Calculated properties

With PBEsol, we obtain for trigonal Au3InBi (No. 156) (under biaxial strain of +2% in the (0001) plane) a density of states N(E) averaged over approximately E_F ± 0.2 eV of 0.350 states/eV per atom and a ⟨σ_∥⟩ (tension positive) of 2.391 GPa. With vdW-DF-cx+U, we obtain for tetragonal Ca3ScPt4 (No. 123) (remark: doubtful) a density of states N(E) averaged over approximately E_F ± 0.2 eV of 0.483 states/eV per atom. Measurements on SrRuO3 (Pnma) at ambient pressure find an ordered moment of 1.4 μB (for Ru, neutron powder diffraction). Calculations on SrRuO3 (I4/mcm) (at 4.5 GPa) with r²SCAN+rVV10 yield a density of states N(E) averaged over approximately E_F ± 0.2 eV of 0.235 states/eV per atom, a spin polarization near E_F of -90.34 % and a highest spin magnetic moment among all atomic sites of 1.420 μB. With r2SCAN, we obtain for Ag2InBi3 (Amm2) (+0.5% biaxial strain in the (001) plane) a density of states N(E) averaged over approximately E_F ± 0.2 eV of 0.396 states/eV per atom. Calculations on cubic TiMo3 (No. 225) (under biaxial strain of +1% in the (111) plane) with PBEsol yield a density of states N(E) averaged over approximately E_F ± 0.2 eV of 0.783 states/eV per atom, an average v_F of 5.728 10⁵ m/s, an energy difference ΔE with respect to the unstrained lattice of 2.409 meV/atom and a ⟨σ_∥⟩ (tension positive) of 2.857 GPa. Calculations on tetragonal ScZr4TiGe4 (No. 83) with r2SCAN yield a density of states N(E) averaged over approximately E_F ± 0.2 eV of 0.850 states/eV per atom, a G_VRH of 81.99 GPa, an aggregate Young's modulus Y (VRH) of 202.3 GPa, an elastic stiffness constant C11 of 228.4 GPa, an elastic stiffness constant C12 of 74.73 GPa and an elastic stiffness constant C13 of 80.98 GPa. Calculations on Sc6Sn2O (P-3m1) with BEEF-vdW yield a density of states N(E) averaged over approximately E_F ± 0.2 eV of 1.278 states/eV per atom. Calculations on Mo5Ir (Amm2) with PBEsol (remark: doubtful) yield a density of states N(E) averaged over approximately E_F ± 0.2 eV of 1.143 states/eV per atom. Calculations on U3RuRh2Sn3 (P-6) (+1.5% biaxial strain in the (0001) plane) with PBEsol yield a density of states N(E) averaged over approximately E_F ± 0.2 eV of 1.926 states/eV per atom, a spin polarization near E_F of 88.05 %, a highest spin magnetic moment among all atomic sites of 1.847 μB, an energy difference ΔE with respect to the unstrained lattice of 4.458 meV/atom and a ⟨σ_∥⟩ (tension positive) of 2.236 GPa. With MN15-L, we obtain for orthorhombic TaSi3C4 (No. 38) a density of states N(E) averaged over approximately E_F ± 0.2 eV of 0.258 states/eV per atom. Calculations on hexagonal AgCeCu2 (No. 194) with MS1 (remark: doubtful: the average over energy may be far from the value at the Fermi level itself, and can even change the other way) yield a density of states N(E) averaged over approximately E_F ± 0.2 eV of 1.738 states/eV per atom. Calculations on tetragonal NpTe2 (No. 129) with r²SCAN+SOC yield a density of states N(E) averaged over approximately E_F ± 0.2 eV of 0.318 states/eV per atom, a highest spin magnetic moment among all atomic sites of 3.806 μB and a max. abs. orbital moment on a single atom of 1.447 μB. With LDA, we obtain for trigonal ZnSbAs (No. 156) a density of states N(E) averaged over approximately E_F ± 0.2 eV of 0.378 states/eV per atom. With vdW-DF, we obtain for IrTi7 (Fm-3m) a density of states N(E) averaged over approximately E_F ± 0.2 eV of 1.828 states/eV per atom. Calculations on tetragonal Al2RuCu2 (No. 139) with PBEsol yield a density of states N(E) averaged over approximately E_F ± 0.2 eV of 0.296 states/eV per atom. When Fe0.5Ni0.5 (alloy, Fm-3m) is measured, the ordered moment is 2.54 μB (single crystal, for Fe, 300 K, disordered, neutron scattering). Calculations on NiFe (Pm-3m) with MS-B86bl yield a density of states N(E) averaged over approximately E_F ± 0.2 eV of 1.178 states/eV per atom, an average v_F of 3.333 10⁵ m/s, a spin polarization near E_F of -73.98 % and a highest spin magnetic moment among all atomic sites of 2.952 μB.